First-principles data

Q: What does r2SCAN give for NbReSi (P-62m)?
A: The V/N is 15 Å3/atom.

Task: estimate the r2SCAN result for CaTa₂N₃ (P6₃/mcm, no. 193).
Answer: V/N 11 Å3/atom

Task: estimate the r2SCAN+U result for Mg₃Cr₂O₇ (Cmc2₁, no. 36).
Answer: V/N 10 Å3/atom

Q: What does r2SCAN+rVV10 give for arsenopyrite-type OsAsS?
A: The V/N is 16 Å3/atom.

Task: estimate the r2SCAN result for NaFe₄Sb₁₂ (Im3̄, no. 204).
Answer: V/N 23 Å3/atom

Task: estimate the r2SCAN result for Zr₃Zn₂O (P4₁32, no. 213).
Answer: V/N 16 Å3/atom

Task: estimate the HSE06+D3 result for Bi₂OSe₂ (P4/nmm, no. 129).
Answer: V/N 23 Å3/atom

Task: estimate the r2SCAN+rVV10 result for Zn₃TeS₂ (Fdd2, no. 43).
Answer: V/N 22 Å3/atom

Task: estimate the r2SCAN0 result for magnesium orthovanadate (Cmce, no. 64).
Answer: V/N 11 Å3/atom

Q: What does rev-vdW-DF2 give for CaGaSn (P63/mmc)?
A: The V/N is 25 Å3/atom.

Task: estimate the r2SCAN result for LaNi₂Ge₂ (C2/c, no. 15).
Answer: V/N 18 Å3/atom

Task: estimate the r2SCAN result for ZrTi₃N₄ (R3̄m, no. 166).
Answer: V/N 10 Å3/atom

Q: What does HSEsol give for Ge₂Te₃ (R3̄c, no. 167)?
A: The V/N is 33 Å3/atom.

Task: estimate the r2SCAN result for Ba2Ga3Sn (P3m1).
Answer: V/N 30 Å3/atom

Task: estimate the r2SCAN result for FeIr₆Ga₅ (Immm, no. 71).
Answer: V/N 14 Å3/atom

Q: What does HSE06 give for Hg₂GeS₄ (I4̄2m, no. 121)?
A: The V/N is 26 Å3/atom.

Task: estimate the r2SCAN result for Ni₃ZnSi₂ (P1, no. 1).
Answer: V/N 11 Å3/atom

Task: estimate the r2SCAN+rVV10 result for Pr₂Ga (Pnma, no. 62).
Answer: V/N 28 Å3/atom
Experimentally, Pr2Ga (Pnma) has a volume of 28.10 Å³/atom (diffraction).

Q: What does r2SCAN+D4 give for ZrGeSb (P4/nmm, no. 129)?
A: The V/N is 21 Å3/atom.

Task: estimate the r2SCAN result for RuAs₁₂O₂₀ (I23, no. 197).
Answer: V/N 13 Å3/atom

Q: What does r2SCAN give for Y₄ThAs₅ (Immm, no. 71)?
A: The V/N is 25 Å3/atom.

Task: estimate the r2SCANh result for SrMg₃GeN₄ (Cm, no. 8).
Answer: V/N 13 Å3/atom

Task: estimate the r2SCAN result for CaPdBN (P4/nmm).
Answer: V/N 14 Å3/atom

Task: estimate the r2SCAN+U result for Cu₂Mn(AsO₄)₂ (P1̄, no. 2).
Answer: V/N 12 Å3/atom

Q: What does HSE06+D3 give for GeSiO₃ (R3̄, no. 148)?
A: The V/N is 12 Å3/atom.

Task: estimate the PBEsol result for AgZn₅ (P6̄2m, no. 189).
Answer: V/N 14 Å3/atom

Q: What does r2SCAN+U give for ZnMnSnO₄ (P4₁22, no. 91)?
A: The V/N is 12 Å3/atom.

Task: estimate the r2SCAN result for Y₂GaSe (Cmcm, no. 63).
Answer: V/N 24 Å3/atom

Task: estimate the HSE06+D3 result for RhTe₆Br₃ (R3̄c, no. 167).
Answer: V/N 29 Å3/atom

Task: estimate the r2SCAN+U result for Ba₂CuSi₂O₇ (P4̄2₁m, no. 113).
Answer: V/N 15 Å3/atom
Experimentally, it has a volume of 15.19 Å³/atom (diffraction).

Q: What does HSE06 give for ScAl₃N₄ (Cm, no. 8)?
A: The V/N is 11 Å3/atom.

Task: estimate the r2SCAN result for Ti6C2N (P42/mnm).
Answer: V/N 13 Å3/atom